First-principles data

1. Se1 V1 (R-3m): DFT-HSE06 theoretical bandgap 2.26 eV
2. Hf2 Pt1 S5 (P-3m1): PET-MAD, harmonic, on a structure that the potential relaxed and DFT didn't lowest Γ-point optical phonon frequency from a machine-learned potential (negative if imaginary) -7 cm^-1, highest Γ-point phonon frequency without LO-TO splitting (machine-learning potential) 327 cm^-1, lowest vibrational wavenumber among modes that double the unit cell (machine-learned force field, negative when imaginary) -6 cm^-1, phonon ω_max (MLIP) 337 cm^-1
3. C5 N1 (R-3c): DFT-HSE06 theoretical bandgap 1.63 eV
4. Al2 Ge1 Mn2 Ru1 (P4/mmm): DFT-r2SCAN modulus of rigidity (G) 65 GPa, tensile modulus 164 GPa
5. MgMn2Te3 (Cmc21): r²SCAN+rVV10 modulus of rigidity (G) 12 GPa, tensile modulus 32 GPa
6. Be4 Ni1 O5 (Pmn2_1): DFT-r2SCAN ρ_calc 3.91 g/cm^3, energy relative to competing phases 68 meV/atom, E_coh per atom 5.95 eV atom⁻¹
7. LiMgGaAlPbBi (P21/m): DFT-r2SCAN ρ_calc 6.20 g/cm^3, energy relative to competing phases 56 meV/atom, E_coh per atom 2.68 eV atom⁻¹, DOS at E_F 0.23 per eV per atom
8. Cs7Co7O16 (P-43m): r²SCAN+U heat of formation -1.24 eV atom⁻¹
9. B1 Ni1 Sb2 (Cmmm): r²SCAN+rVV10 heat of formation 0.07 eV atom⁻¹
10. MAX-phase Cr2GeC: DFT-PBEsol modulus of rigidity (G) 91 GPa, tensile modulus 239 GPa; vs measured: shear modulus = 80 GPa (ultrasound), Young's modulus = 245 GPa
11. Ni2AlZr2N5 (P3m1): DFT-r2SCAN heat of formation -0.87 eV atom⁻¹
12. Ba1 O2 Zr1 (I4/mmm): DFT-r2SCAN total magnetic moment per atom 0.00 μ_B/atom
13. Mo3 N6 V2 (P6_3/mcm): DFT-r2SCAN (remark: the magnetic order is undecided) site magnetic moment (max.) 1.41 μ_B, spontaneous magnetization 0.00 T
14. Ag1 Cu1 O4 Sb1 (P2/c): r²SCAN+rVV10 ρ_calc 7.15 g/cm^3, E_coh per atom 4.12 eV atom⁻¹
15. HfMo2Mn (P3m1): DFT-r2SCAN heat of formation -0.03 eV atom⁻¹
16. Hf1 Po1 Ru1 (F-43m), start: HSE06: G0W0 from HSE06 with spin-orbit coupling G₀W₀ margin of the topological class 0.28 eV, E_inv (G0W0, negative for inverted bands) -1.16 eV, persistent inversion energy in the single-shot GW approximation -0.28 eV
17. SrMg3In (R3m): DFT-r2SCAN atomic volume 27.5 A^3/atom
18. C1 Ca1 Ta1 W1 (Amm2): DFT-r2SCAN site magnetic moment (max.) 0.07 μ_B, spontaneous magnetization 0.00 T, magnitude of the spin polarisation P at the Fermi energy 10 %, energy by which FM order is favored over the best competing order 22 meV per magnetic atom
19. C2 Pt1 Sr3 (R-3m): DFT-r2SCAN theoretical minimum vertical gap between the valence and conduction bands 0.36 eV
20. C5 Mn1 Ti4 (I4/m): DFT-r2SCAN total magnetic moment per atom 0.00 μ_B/atom
21. Ba2 Bi1 Fe4 K1 O10 (P6_3mc): DFT-HSE06 theoretical minimum vertical gap between the valence and conduction bands 3.73 eV
22. Be1 F6 Mn2 (I4_1/acd): r²SCAN+U site magnetic moment (max.) 4.29 μ_B, spontaneous magnetization 0.00 T, energy by which FM order is favored over the best competing order -8 meV per magnetic atom
23. As1 Na1 O5 Tc1 (C2/c): DFT-HSE06 atomic volume 12.3 A^3/atom
24. Fe3 O6 Rh1 (R3): r²SCAN+U ρ_calc 5.91 g/cm^3, energy relative to competing phases 20 meV/atom
25. ThAu2P2 (C2/m): DFT-r2SCAN theoretical bandgap 0.00 eV
26. KCaAsO4·8H2O (Amm2): r²SCAN+rVV10 heat of formation -1.37 eV atom⁻¹
27. As2 Ca3 (Cmcm): DFT-r2SCAN heat of formation -1.32 eV atom⁻¹
28. O4 Si1 Sn2 (P4_2/mbc): r²SCAN+rVV10 total magnetic moment per atom 0.00 μ_B/atom
29. Mo1 N5 Zr3 (Cm): DFT-r2SCAN theoretical bandgap 0.00 eV
30. PON (P1): DFT-r2SCAN modulus of rigidity (G) 27 GPa, tensile modulus 71 GPa
31. Ge2 O6 Re1 (P-31m): DFT-r2SCAN energy relative to competing phases 110 meV/atom
32. Au1 Bi1 O5 S1 (P2_1/c): r²SCAN+rVV10 atomic volume 14.9 A^3/atom